Q: What does DFT-r2SCAN give for SrBiSbO6 (P312)?
A: The compression modulus is 92 GPa.

Task: estimate the an optimally tuned hybrid result for triclinic Ca12(SO)(O2)5F12 (P1, #1).
Answer: theoretical band gap 7.04 eV

Q: What does G0W0@r2SCAN, before the exciton give for Lu2O2S (P-3m1)?
A: The theoretical G₀W₀ quasiparticle gap (excitonic effects neglected) is 4.77 eV.

Q: What does r2SCAN+rVV10 give for trigonal Ti3CrCo2 (P-3m1, #164) (remark: the magnetic order is undecided)?
A: The magnetic moment per atom is 0.25 Bohr magnetons per atom.

Q: What does the study of a defect in DD-RSH-CAM (in r2SCAN's lattice) give for a magnesium-on-aluminum substitution in orthorhombic Al2HfO5 (Cmcm, #63)?
A: The DD-RSH-CAM donor transition level below the conduction band minimum is 6.16 eV, the DD-RSH-CAM acceptor ionisation energy of the defect, measured from the valence band edge is 2.48 eV and the min(ET − EV, EC − ET) for the deepest defect level in DD-RSH-CAM is 2.48 eV.

Task: estimate the DFT-PBEsol result for the (111) higher manganese silicide Mn4Si7 surface (spin polarisation off) (remark: may be polar).
Answer: surface energy γ 2.67 J m⁻²

Task: estimate the DFT-r2SCAN result for monoclinic Ca2ZnGe2 (C2/m, #12).
Answer: minimum swap energy ΔE_swap over pairs of unlike atoms 0.65 eV

Task: estimate the r2SCAN+rVV10 result for Hg8Cd23ReTe32 (P-42m).
Answer: magnetic moment per atom 0.00 Bohr magnetons per atom

Task: estimate the r2SCAN+rVV10 result for cubic Pd2AgBi (Fm-3m, #225).
Answer: G 26 GPa and Young's modulus 73 GPa

Q: What does r2SCAN+rVV10 give for rhombohedral In4HfSe8 (R3m, #160)?
A: The magnetic moment per atom is 0.00 Bohr magnetons per atom.

Task: estimate the DFT-r2SCAN result for a neutral palladium vacancy in tetragonal Zr2Pd (I4/mcm, #140) (Pd-rich limit).
Answer: E_f 2.62 eV

Task: estimate the r2SCAN+rVV10 result for CsEuAsS3 (P21/c).
Answer: formation energy from the elements -1.38 eV per atom

Q: What does DFT-r2SCAN give for the (211) cubic Ni2VAl surface (Fm-3m, #225) (spin polarisation off)?
A: The workfunction is 4.32 eV.

Task: estimate the DFT-r2SCAN result for hexagonal Sr3Co(CN)3 (P63/m, #176).
Answer: density 3.78 g/cm3, formation energy with respect to competing phases -92 meV/atom and cohesive energy Ec 5.46 eV per atom

Task: estimate the DFT-r2SCAN result for the (100) surface of Fe2Co13 (C2/m).
Answer: surface energy γ 2.79 J m⁻²

Q: What does a learned potential (on structures that it relaxed and DFT didn't) give for orthorhombic Zn3WN4 (Pmn21, #31) (ion: Cu, by: interstitial, directions: 1)?
A: The Em (Cu_i, lowest-barrier path, MLIP) is 0.787 eV.

Q: What does r2SCAN+U give for AlMoO4 (Cmmm)?
A: The G is 130 GPa and the Young's modulus is 331 GPa.

Q: What does r2SCAN+U give for the (10-2) triclinic Fe8(AsO4)(PO4)7 surface (P1, #1)?
A: The surface energy γ is 0.48 J m⁻².

Q: What does r2SCAN+rVV10 give for orthorhombic CeYbSe3 (Cmcm, #63)?
A: The formation energy from the elements is -2.08 eV per atom.

Q: What does DFT-r2SCAN give for rhombohedral Y6UO12 (R-3, #148)?
A: The volume is 14.1 Å3/atom.

Task: estimate the an estimate of Ce³⁺'s light (PBEsol ΔSCF and a learned potential's force constants, scaled to measurement) result for Ba2Si5N8 (Pmn21).
Answer: estimated Ce³⁺ 5d→4f emission energy 2.73 eV

Q: What does DFT-r2SCAN give for tetragonal Sc2Zr8O19 (P-4m2, #115)?
A: The r2SCAN electronic dielectric constant is 5.01.

Task: estimate the DFT-r2SCAN result for orthorhombic CaYCuSe3 (Cmcm, #63).
Answer: magnetic moment per atom 0.00 Bohr magnetons per atom

Task: estimate the the study of doping limits (r2SCAN+rVV10, against HSE06's band edges) result for cubic Ag3AuTe2 (I4132, #214).
Answer: CBM energy minus n-type Fermi-level pinning energy -0.02 eV

Q: What does r2SCAN+U give for triclinic Na12Co4SiO4(CO3)4(PO4)3 (P1, #1)?
A: The density is 3.12 g/cm3 and the formation energy with respect to competing phases is 16 meV/atom.

Q: What does DFT-r2SCAN give for hexagonal Nb2AlB6 (P6/mmm, #191)?
A: The compression modulus is 247 GPa.

Task: estimate the BEEF-vdW result for tetragonal GdZrCu4Si4 (P4/mmm, #123) (compare: mixture).
Answer: E_f (BEEF-vdW) -0.480 eV per atom, Bayesian error estimate for the energy of formation (BEEF-vdW) 0.131 eV per atom, spread in the energy relative to the mixture of competing phases 6 meV/atom and ensemble probability of stability against decomposition into its competing phases 0.00 %

Task: estimate the r2SCAN+rVV10 result for tetragonal AgCu2PTe4 (I-42m, #121).
Answer: density 6.06 g/cm3, formation energy with respect to competing phases 64 meV/atom, cohesive energy Ec 3.13 eV per atom and DOS(EF) 0.01 per eV per atom

Q: What does HSE06, as a correction to r2SCAN+rVV10 give for the (110) tetragonal Ga2SnTe surface (I-42d, #122)?
A: The ionisation energy (IE) of the most stable crystal face calculated with HSE06 is 4.68 eV and the electron affinity (EA) from the HSE06 hybrid functional is 3.80 eV.

Task: estimate the r2SCAN+U result for rhombohedral Mn2FeTaO6 (R3, #146).
Answer: volume 11.3 Å3/atom

Task: estimate the DFT-r2SCAN result for orthorhombic Ti3N2 (Immm, #71).
Answer: volume 11.3 Å3/atom

Task: estimate the DFT-r2SCAN result for triclinic Bi3CuNb12O36 (P1, #1).
Answer: G 61 GPa and Young's modulus 147 GPa